body-centered tetragonal zinc oxide
functional: DFT-PBEsol
mean atomic volume: 12.4 Å³ per atom
expt.: ZnO (P63mc): volume = 11.80 Å³/atom (diffraction)

BaSrHf2O6 (space group P4/mmm)
functional: DFT (LDA)
mean atomic volume: 13.7 Å³ per atom

Fe4Co (space group I4/m)
functional: DFT-PBE
mean atomic volume: 11.6 Å³ per atom

ordered Zn0.25Cd0.75Te (space group P-43m, No. 215)
functional: DFT-PBEsol
mean atomic volume: 32.3 Å³ per atom